formula & space group & system & theory & remark & result & lab value \\
\hline
Ag₄Li₂Se₃ & P-3m1 & - & DFT (LDA) & doubtful & density of states within about 0.2 eV of the Fermi energy 0.153 states/eV per atom & - \\
CrWO₆ & P4/mmm & - & PET-OMat-S (machine-learned potential) & without LO-TO splitting & highest phonon wavenumber at q = 0 (without LO–TO splitting) 692 cm^-1 & - \\
GaInSc₂O₆ & R3 & - & DFT-PBEsol & - & E_f -2.7 eV atom⁻¹ & - \\
InCo₂CuO₄ & C2/m & +2% equibiaxial strain in (001) & DFT-PBEsol & - & mean atomic volume 11 Å^3/atom & - \\
zirconium(IV) sulfide (ZrS₂) & - & atomically thin sheet & DFT-PBEsol & - & nearest-neighbor distance averaged over all atoms 2.547 Å; vertical distance between the top and bottom atoms 2.899 Å; a 3.628 Å; ⟨d⟩ from the S site to its 3 NNs 2.547 Å & - \\
B2 FeCo & Pm-3m & - & DFT-PBE & - & a 2.841 Å; mass density 8.308 g/cm3; nearest-neighbor distance averaged over all atoms 2.461 Å & a = 2.85 Å (B2, 298 K), density = 8.23 g/cm³ (wairauite, calculated from X-ray cell) \\
fcc chromium dihydride & - & - & DFT (LDA) & not the ground state & density of states within about 0.2 eV of the Fermi energy 0.713 states/eV per atom; mean Fermi speed 3.092 10⁵ m/s; largest atomic spin magnetic moment 0.000 Bohr magnetons; spin polarization near the Fermi level 25.57 % & - \\
ordered Si₀.₅Ge₀.₅ & R-3m & -0.5% equibiaxial strain in (0001) & Tersoff (force field) & - & lowest optical phonon frequency at Γ (imaginary shown as negative) 126.7 cm^-1 & - \\
Y2CdP2Br2 & R3m & -1.5% biaxial strain in the (0001) plane & TPSS & - & calculated band gap 0.5 eV & - \\
B1 indium monoselenide & - & - & DFT (LDA) & - & mean atomic volume 24 Å^3/atom & - \\
ordered Ga₀.₅Al₀.₅P & P-4m2 & - & DFT (r2SCAN) & - & lowest optical phonon frequency at Γ (imaginary shown as negative) 131.1 cm^-1; mean electronic dielectric constant ε∞ 8.330 & - \\
Mn₃W₂Si & P6₃/mmc & - & DFT-PBEsol & - & a 4.734 Å; unit-cell parameter c 7.648 Å; mass density 12.54 g/cm3; nearest-neighbor distance averaged over all atoms 2.456 Å; minimum first-shell coordination distance d_min of Si 2.375 Å; maximum distance from Si to its first-shell neighbors 2.375 Å & - \\
ordered Ge₀.₂₅Si₀.₇₅O₂ & C2 & -0.8% equibiaxial strain in (100) & DFT-PBEsol & - & mean atomic volume 15 Å^3/atom & - \\
TaScC₂ & R-3m & +0.8% equibiaxial strain in (0001) & DFT-PBEsol & - & out-of-plane strain normal to (0001) -0.461 % & - \\
ZrMoN2 & P-6m2 & - & DFT-PBEsol & - & Debye temperature ΘD from the average sound velocity 452.4 K & - \\
CuAu-ordered Ga₀.₅Al₀.₅N & - & +2% equibiaxial strain in (001) & DFT-PBE & without LO-TO splitting & highest phonon wavenumber at q = 0 (without LO–TO splitting) 645 cm^-1 & - \\
rock-salt HfC & Fm-3m & - & DFT-PBEsol & - & mean atomic volume 12 Å^3/atom & - \\
Ti₃SrBa₂O₉ & P4/mmm & [100] axis strained by -4.5%, remaining dimensions unchanged & DFT-PBEsol & doubtful & hole effective mass (harmonic mean over directions) 1.148 m_0 & - \\
MnPS3 & C2/m & +0.75% uniaxial strain along [010] & DFT (LDA) & - & calculated band gap 1.0 eV & unstrained MnPS3 (layered MPS3 structure, C2/m): band gap = 2.94 eV (5 K, optical) \\
PtCdH₆ & R-3 & - & DFT-PBEsol & - & mean atomic volume 9 Å^3/atom & - \\
ordered Hf₀.₂₅Zr₀.₇₅O₂ & C2/c & - & SevenNet-0+D3(BJ) (machine-learned potential) & - & mean atomic volume 11 Å^3/atom & - \\
Re2S3Se & P3m1 & - & DFT (LDA) & - & compression modulus 57 GPa & - \\
InLiTl₂Cl₆ & P-3m1 & -1% strain applied along the [0001] axis & PET-OMat-S (machine-learned potential) & - & strain energy 0.285 meV atom⁻¹; longitudinal stress in uniaxial tension (+) or compression (−) -0.308 GPa & - \\
Mo₂WS₄TeSe & - & atomically thin sheet, ε_biax = +3% in plane & PBE0@PBE & doubtful & ionization potential (IP) 5.8 eV & - \\